formula	symmetry	system	functional	remark	calculated bandgap [eV]	lab value
CrPt2Al	P4/mmm, tetragonal	-	HSE06 hybrid DFT	-	0.00	-
ordered RuAs1.5P0.5	Pm, monoclinic	-1.2% isotropic strain within the (001) plane	GLLB-SC	-	0.36	-
FePt3Pd8	P2/m, monoclinic	-	r2SCAN-L	-	0.00	-
ScGeBiTe4	-	2D sheet	HSEsol	-	1.23	-
Ca2NiN2	C2/m, monoclinic	uniaxial strain ∥ [010]: -1%	optB88-vdW	-	0.00	-
K2AuCuSe2	C2/m	+0.75% biaxial strain in the (010) plane	DFT (PBEsol)	-	1.26	-
YPd	Cmcm, orthorhombic	-	HSE06 hybrid DFT	-	0.00	-
Sc6RuTe2	P-62m, hexagonal	uniaxial strain ∥ [1-100]: -0.75%	DFT (PBEsol)	-	0.00	-
KAsSe3	Immm, orthorhombic	at the lattice parameters of KAsS3	r2SCAN meta-GGA	doubtful: the gap is so narrow that the bands may be crossed or inverted	0.14	-
TeP2O6F2	P-3, trigonal	-	HSE12s	-	5.24	-
HfFeZn4	F-43m	-	HISS	doubtful: the gap is so narrow that the bands may be crossed or inverted	0.02	-
TaSiGe	P3_112, trigonal	uniaxial strain ∥ [0001]: -1.6%	DFT (PBEsol)	-	0.00	unstrained TaSiGe (phase not stated): band gap = 0 eV (metallic, no gap)
C12H8AuN5O3	C2	-	DFT (PBEsol)	-	1.15	-
NiAg2Mn2O6	R3, rhombohedral	under 6 GPa pressure	HSE06 hybrid DFT	-	2.95	-
Cd3Zn3Se5Te	P3m1	-	HSE06 hybrid DFT	-	1.38	-
B5PN2Sb2	I-4m2, tetragonal	-	SCAN+rVV10	-	0.22	-
Hf2NbAl	Cmcm, orthorhombic	-	rev-vdW-DF2	-	0.00	-
ordered ZrTe1.25S0.75	Cm, monoclinic	-	rev-vdW-DF2	-	0.00	-
Cd2PbSe2Te	P3m1, trigonal	at the lattice parameters of Cd2HgSe2Te	HSE06 hybrid DFT	-	1.17	-
Cs4IrS4	C2/m, monoclinic	-	r2SCAN meta-GGA	not the ground state	0.28	-
BeCu2GeS4	I-4, tetragonal	-1% isotropic strain within the (001) plane	HSE06 hybrid DFT	-	2.44	-
Ta2CrRu	P4/mmm	-	r2SCAN meta-GGA	-	0.00	-
Sr2CoIn2O6	C2/m, monoclinic	-	r2SCAN meta-GGA	doubtful: the gap is so narrow that the bands may be crossed or inverted	0.02	-
ordered HgS0.5Te0.5	Pmc2_1, orthorhombic	-	DFT (PBEsol)	-	0.00	-
PbI2	-	2D sheet, biaxially strained in plane by +0.5%	HSE06@PBE	-	3.18	-
ordered Zr0.25Ti0.75O2	Pm, monoclinic	uniaxial [010] strain of +2.4%, laterally clamped	SG4	-	2.53	-
SnBr2	Pnma, orthorhombic	uniaxial [001] strain of +3%, laterally clamped	evGW@r2SCAN	-	3.91	unstrained SnBr2 (Pnma): band gap = 3.4 eV (powder, 300 K, diffuse reflectance)
Y3Si	Pm-3m, cubic	-	HSE06 hybrid DFT	-	0.00	-
BeO	F-43m	-	HSE06@PBE	-	8.71	BeO (P63mc): band gap = 10.6 eV
NiRe2O8	P-3, trigonal	parallel (FM) spin order	HSE06 hybrid DFT	-	4.65	-
CuSnBi	P-43m, cubic	-	r2SCAN+rVV10	-	0.00	-
Co3CuAl3	R3m, rhombohedral	uniaxial strain ∥ [0001]: +1.5%	HSE06 hybrid DFT	-	0.00	-